Calculated properties

| formula | space group | lab value | functional | result |
|---|---|---|---|---|
| NaTi<sub>2</sub>VSe<sub>4</sub> | C2/m, monoclinic | - | r2SCAN | magnetic moment 0.00 μB/atom |
| Hf<sub>5</sub>Ti<sub>5</sub>Ni<sub>4</sub>Os<sub>6</sub> | Pmm2, orthorhombic | - | r2SCAN | density 13.46 g/cm³; energy above competing phases 36 meV/atom; cohesive energy 6.77 eV/atom; states at Fermi level 0.32 per eV per atom |
| NaLuO<sub>2</sub> | R-3m, rhombohedral | - | HSE06 | volume 13.2 Å³/atom |
| NbMoI<sub>8</sub> | Cc, monoclinic | - | r2SCAN+rVV10 | computed band gap 0.00 eV |
| MnFeIrO6 | P42nm | - | r2SCAN | largest atomic moment 3.67 μB; magnetisation 0.78 T; size of the spin polarisation at Fermi level 100 %; lead of parallel spins over the best other order 9.9 meV per magnetic atom |
| Cu<sub>2</sub>MgAl<sub>2</sub>Te<sub>5</sub> | C2, monoclinic | - | r2SCAN | density 4.89 g/cm³; energy above competing phases 23 meV/atom; cohesive energy 3.33 eV/atom |
| K<sub>2</sub>BaGe<sub>4</sub> | R3m, rhombohedral | - | HSE06 | computed least direct gap 1.67 eV |
| TlAu<sub>3</sub>I<sub>4</sub> | P-1, triclinic | - | r2SCAN | density 7.43 g/cm³; energy above competing phases 24 meV/atom; cohesive energy 2.40 eV/atom |
| PdGa<sub>5</sub> | I4/mcm, tetragonal | - | r2SCAN | density 7.36 g/cm³; energy above competing phases 12 meV/atom; cohesive energy 3.27 eV/atom; states at Fermi level 0.20 per eV per atom |
| Cs<sub>4</sub>Li<sub>2</sub>Sc<sub>4</sub>S<sub>9</sub> | P3m1, trigonal | - | r2SCAN | formation energy -1.85 eV/atom |
| CsLu<sub>3</sub>As<sub>2</sub>Se<sub>2</sub> | R-3m, rhombohedral | - | HSE06 | computed band gap 0.54 eV |
| V6BeAl | Pm-3 | - | PBE | volume 13.1 Å³/atom |
| CaMg2P2 | P-3m1 | - | HSE06 | formation energy -1.08 eV/atom |
| Cs<sub>2</sub>S<sub>2</sub>O<sub>6</sub> | P6<sub>3</sub>mc, hexagonal | volume 20.19 Å³/atom (diffraction) | r2SCAN+rVV10 | volume 19.2 Å³/atom |
| KTh<sub>2</sub>AsSe<sub>3</sub> | Cc, monoclinic | - | r2SCAN | magnetic moment 0.00 μB/atom |
| BaLa<sub>3</sub>O<sub>4</sub>Cl<sub>4</sub> | P4mm, tetragonal | - | PBE | magnetic moment 0.08 μB/atom |
| LiPt<sub>6</sub>B | R-3, rhombohedral | - | r2SCAN | magnetic moment 0.00 μB/atom |
| Li<sub>2</sub>CaCO<sub>4</sub> | I-42m, tetragonal | - | r2SCAN | density 3.02 g/cm³; energy above competing phases 105 meV/atom; cohesive energy 5.24 eV/atom |
| CrCl | I-4m2, tetragonal | - | r2SCAN | magnetic moment 0.00 μB/atom |
| CdFeF4 | I41/amd | - | r2SCAN | density 5.69 g/cm³; energy above competing phases 59 meV/atom; cohesive energy 3.91 eV/atom |
| Cs5Tl2Mn2F11 | Amm2 | - | r2SCAN+U | formation energy -2.71 eV/atom |
| Cr<sub>5</sub>F<sub>12</sub> | C2/m, monoclinic | - | r2SCAN+U | magnetic moment 0.59 μB/atom |
| Ta<sub>5</sub>Ge<sub>3</sub>B | P6<sub>3</sub>/mcm, hexagonal | - | r2SCAN | volume 15.1 Å³/atom |
| NiPt | R-3m | NiPt (P4/mmm): formation enthalpy -19 kJ/mol (298 K, calorimetry) | PBE | formation energy -0.06 eV/atom |